Calculated properties

## AgZn4Pd2AuO8 [Pmmm], temperature: 300
r²SCAN results
phonon thermal conductivity along the c axis at 300 K from r2SCAN Boltzmann transport calculations: 6.41 W m-1 K-1

## ScSbO4 [I-4m2], temperature: 300
r²SCAN results
phonon thermal conductivity along the c axis at 300 K from r2SCAN Boltzmann transport calculations: 15.02 W m-1 K-1

## NaNbTe2 [P63/mmc, hexagonal], temperature: 300
r2SCAN+rVV10 results
phonon thermal conductivity along the c axis at 300 K from r2SCAN Boltzmann transport calculations: 2.25 W m-1 K-1

## RaCd2Sb2 [Pnma], temperature: 300
r2SCAN+rVV10 results
phonon thermal conductivity along the c axis at 300 K from r2SCAN Boltzmann transport calculations: 0.70 W m-1 K-1

## Cs5SnP3 [P21/c], temperature: 300
r2SCAN+rVV10 results
phonon thermal conductivity along the c axis at 300 K from r2SCAN Boltzmann transport calculations: 0.24 W m-1 K-1

## Rb6BaPb8O12 [R3, rhombohedral], temperature: 300
r²SCAN results
phonon thermal conductivity along the c axis at 300 K from r2SCAN Boltzmann transport calculations: 0.78 W m-1 K-1

## Be2SeS [P-4m2, tetragonal], temperature: 300
r²SCAN results
phonon thermal conductivity along the c axis at 300 K from r2SCAN Boltzmann transport calculations: 62.06 W m-1 K-1

## HfZrS6 [Pm, monoclinic], temperature: 300
r2SCAN+rVV10 results
phonon thermal conductivity along the c axis at 300 K from r2SCAN Boltzmann transport calculations: 1.59 W m-1 K-1

## sulvanite-type Cu3VTe4, temperature: 300, grain: 50
r2SCAN+rVV10 results
phonon thermal conductivity along the c axis at 300 K from r2SCAN Boltzmann transport calculations: 6.87 W m-1 K-1
phonon thermal conductivity at 50 nm grain size normalized to the bulk value (r2SCAN with dispersion, 300 K): 36 %

## HfW3O8 [P3m1, trigonal], temperature: 300
r²SCAN results
phonon thermal conductivity along the c axis at 300 K from r2SCAN Boltzmann transport calculations: 11.72 W m-1 K-1

## Cd2In6Sn2AsP9 [P2, monoclinic], temperature: 300
r2SCAN+rVV10 results
phonon thermal conductivity along the c axis at 300 K from r2SCAN Boltzmann transport calculations: 22.17 W m-1 K-1

## SrWO4 [I41/amd], temperature: 300
r²SCAN results
phonon thermal conductivity along the c axis at 300 K from r2SCAN Boltzmann transport calculations: 3.57 W m-1 K-1
experiment: SrWO4 (I41/a): thermal conductivity = 2.948 W/(m K) (along c, 303.15 K, laser flash diffusivity with DSC specific heat)

## AgGaSiTe4 [I-4], temperature: 300
r2SCAN+rVV10 results
phonon thermal conductivity along the c axis at 300 K from r2SCAN Boltzmann transport calculations: 2.93 W m-1 K-1

## CuB4As3S2 [I-4m2, tetragonal], temperature: 300
r²SCAN results
phonon thermal conductivity along the c axis at 300 K from r2SCAN Boltzmann transport calculations: 11.64 W m-1 K-1

## Rb2Pb2O3 [I213, cubic], temperature: 300
r²SCAN results
phonon thermal conductivity along the c axis at 300 K from r2SCAN Boltzmann transport calculations: 1.07 W m-1 K-1

## Cd2SbAs [Pca21, orthorhombic], temperature: 300
r2SCAN+rVV10 results
phonon thermal conductivity along the c axis at 300 K from r2SCAN Boltzmann transport calculations: 1.02 W m-1 K-1

## PbDyBi3Si3O13 [P3, trigonal], temperature: 300
r²SCAN results
phonon thermal conductivity along the c axis at 300 K from r2SCAN Boltzmann transport calculations: 0.71 W m-1 K-1

## calcite-type AlBO3 [R-3c], temperature: 300
r²SCAN results
phonon thermal conductivity along the c axis at 300 K from r2SCAN Boltzmann transport calculations: 42.56 W m-1 K-1

## KNiF5 [Pna21], temperature: 300
r²SCAN results
phonon thermal conductivity along the c axis at 300 K from r2SCAN Boltzmann transport calculations: 0.66 W m-1 K-1

## LN-type ZnTiO3, temperature: 300
r²SCAN results
phonon thermal conductivity along the c axis at 300 K from r2SCAN Boltzmann transport calculations: 5.68 W m-1 K-1

## HfZr2Ta2O11 [C2, monoclinic], temperature: 300
r²SCAN results
phonon thermal conductivity along the c axis at 300 K from r2SCAN Boltzmann transport calculations: 2.20 W m-1 K-1

## NaCaTmS3 [C2/m, monoclinic], temperature: 300
r2SCAN+rVV10 results
phonon thermal conductivity along the c axis at 300 K from r2SCAN Boltzmann transport calculations: 3.65 W m-1 K-1

## BeGa2O4 [I-42d, tetragonal], temperature: 300
r²SCAN results
phonon thermal conductivity along the c axis at 300 K from r2SCAN Boltzmann transport calculations: 25.58 W m-1 K-1
κ_lat/α_linear (r2SCAN, 300 K): 9.35 MW/m

## Co4Sn6Te3S3 [R-3], temperature: 300
r²SCAN results
phonon thermal conductivity along the c axis at 300 K from r2SCAN Boltzmann transport calculations: 1.31 W m-1 K-1

## BiCuS2 [Pnma], temperature: 300
r2SCAN+rVV10 results
phonon thermal conductivity along the c axis at 300 K from r2SCAN Boltzmann transport calculations: 1.83 W m-1 K-1
experiment: thermal conductivity = 0.5 W/(m K) (300 K)

## SiS2 [Pna21, orthorhombic], temperature: 300
r²SCAN results
phonon thermal conductivity along the c axis at 300 K from r2SCAN Boltzmann transport calculations: 8.33 W m-1 K-1

## AlAsO4 [I41md, tetragonal], temperature: 300
r²SCAN results
phonon thermal conductivity along the c axis at 300 K from r2SCAN Boltzmann transport calculations: 30.52 W m-1 K-1

## HgSe3 [C2, monoclinic], temperature: 300
r2SCAN+rVV10 results
phonon thermal conductivity along the c axis at 300 K from r2SCAN Boltzmann transport calculations: 1.05 W m-1 K-1

## MgGe2O5 [Pnma], temperature: 300
r²SCAN results
phonon thermal conductivity along the c axis at 300 K from r2SCAN Boltzmann transport calculations: 2.63 W m-1 K-1

## alpha-Ge3N4, temperature: 300
r²SCAN results
phonon thermal conductivity along the c axis at 300 K from r2SCAN Boltzmann transport calculations: 59.21 W m-1 K-1

## Be2TeSe [I-42d], temperature: 300
r2SCAN+rVV10 results
phonon thermal conductivity along the c axis at 300 K from r2SCAN Boltzmann transport calculations: 44.75 W m-1 K-1

## Ga3AlN4 [Pmn21, orthorhombic], temperature: 300
r²SCAN results
phonon thermal conductivity along the c axis at 300 K from r2SCAN Boltzmann transport calculations: 134.01 W m-1 K-1